Simulation summary

Formula	Space group	System	Method	Result	lab value
Ga6S3Se2Te	No. 156	-	r2SCAN+D3(BJ)	lattice constant a 3.726 Å; lattice constant c 23.81 Å	-
RhNbSe2Te2	Pm	-	rev-vdW-DF2	lattice constant a 6.165 Å; lattice constant b 3.654 Å; lattice constant c 6.338 Å	-
Cu3La2PdZn4	No. 115	-	r²SCAN	lattice constant a 4.359 Å; lattice constant c 9.703 Å	-
Ge2Si3Sn	No. 6	-	r²SCAN	lattice constant a 6.977 Å; lattice constant b 4.031 Å; lattice constant c 9.913 Å	-
InSnZr2	No. 123	cadmium replacing indium, 1/8 substitution	r²SCAN	lattice constant a 4.481 Å; lattice constant c 4.380 Å; mean distance from the doped site to its 12 nearest neighbours 3.135 Å; change in volume per atom -0.266 %	-
HfS3	No. 11	-	r2SCAN+D3(BJ)	lattice constant a 5.098 Å; lattice constant b 3.594 Å; lattice constant c 8.970 Å	a = 5.092, b = 3.595, c = 8.967 Å (diffraction, on the paper's own axes)
As2Ta	No. 12	-	r²SCAN	lattice constant a 9.366 Å; lattice constant b 3.415 Å; lattice constant c 7.802 Å	a = 9.338, b = 3.385, c = 7.757 Å (monoclinic NbAs2-type, single crystal, 300 K, single-crystal X-ray diffraction, on the paper's own axes)
K4Hf5O12	P-3m1	-	r²SCAN	lattice constant a 5.786 Å; lattice constant c 10.37 Å	-
Ga3Ge2IrMg3	No. 157	tin replacing germanium, 1/6 substitution	r²SCAN	lattice constant a 6.882 Å; lattice constant c 3.922 Å; mean distance from the doped site to its 9 nearest neighbours 2.905 Å; change in volume per atom 2.392 %	-
SrCa2PbTe4	P2/m	Bi substituting for Te (next to 3 Ca, 1 Pb and 2 Sr), 1 in 16	r²SCAN	lattice constant a 7.976 Å; lattice constant b 4.642 Å; lattice constant c 7.973 Å; mean distance from the doped site to its 6 nearest neighbours 3.307 Å; change in volume per atom 0.586 %	-
CInMnMo	No. 164	-	r²SCAN	lattice constant a 3.068 Å; lattice constant c 13.48 Å	-
InSbSn	No. 156	zinc replacing indium, 1/9 substitution	r²SCAN	lattice constant a 4.312 Å; lattice constant c 5.445 Å; mean distance from the doped site to its 6 nearest neighbours 3.105 Å; change in volume per atom -1.505 %	-
BaInPt4	No. 216	-	r²SCAN	lattice constant a 7.797 Å	-
BaO4Y2	No. 63	lanthanum replacing barium, 1/4 substitution	r²SCAN	lattice constant a 3.415 Å; lattice constant b 11.24 Å; lattice constant c 11.29 Å; mean distance from the doped site to its 6 nearest neighbours 2.557 Å; change in volume per atom -2.010 %	-
Al2InN6Sc3	No. 47	germanium replacing aluminum, 1/8 substitution	r²SCAN	lattice constant a 3.098 Å; lattice constant b 4.441 Å; lattice constant c 9.377 Å; mean distance from the doped site to its 6 nearest neighbours 2.217 Å; change in volume per atom 0.957 %	-
Pt4TaZn3	No. 123	-	r²SCAN	lattice constant a 2.848 Å; lattice constant c 14.46 Å	-
Ba2Mg4Sn3Ge	C222	Ag substituting for Mg (site 3 of 3), 1 in 12	r²SCAN	lattice constant a 6.828 Å; lattice constant b 6.818 Å; lattice constant c 12.10 Å; mean distance from the doped site to its 5 nearest neighbours 2.790 Å; change in volume per atom -0.579 %	-
WMo2C3	P-62m	P substituting for C, 1 in 18	r²SCAN	lattice constant a 5.079 Å; lattice constant c 2.847 Å; mean distance from the doped site to its 6 nearest neighbours 2.308 Å; change in volume per atom 2.262 %	-
Ge2Ru2Y	No. 139	-	r²SCAN	lattice constant a 4.243 Å; lattice constant c 9.798 Å	a = 4.225, c = 9.837 Å (CeAl2Ga2 type)
In6Rh	No. 123	zinc replacing indium (site 1 of 3), 2.78% Zn doping	r²SCAN	lattice constant a 4.559 Å; lattice constant c 7.989 Å; mean distance from the doped site to its 12 nearest neighbours 3.223 Å; change in volume per atom -1.042 %	-
chalcopyrite As2CdSi	-	strontium replacing cadmium, 1/8 substitution	HSE06	lattice constant a 6.020 Å; lattice constant c 10.83 Å; mean distance from the doped site to its 4 nearest neighbours 2.879 Å; change in volume per atom 2.465 %	-
Cd3SeTe2	P-4m2	Sb substituting for Te (site 2 of 3), 1 in 8	r²SCAN	lattice constant a 4.492 Å; lattice constant c 19.59 Å; mean distance from the doped site to its 4 nearest neighbours 2.787 Å; change in volume per atom -0.235 %	-
InLa4Zn2	No. 166	-	PBEsol	lattice constant a 5.223 Å; lattice constant c 25.08 Å	-
GeN2Sr6	No. 12	-	r²SCAN	lattice constant a 13.45 Å; lattice constant b 5.334 Å; lattice constant c 9.414 Å; density 3.649 g/cm³; mean distance to the nearest neighbour 2.626 Å; β of the conventional cell 122.4 °	-